Q: What does AM05 give for LaGa2 in P6/mmm ((0001) in-plane biaxial strain of +1.5%)?
A: The volume is 24 Å^3/atom.
As measured, unstrained LaGa2 (P6/mmm) has a volume of 23.72 Å³/atom (293 K, diffraction).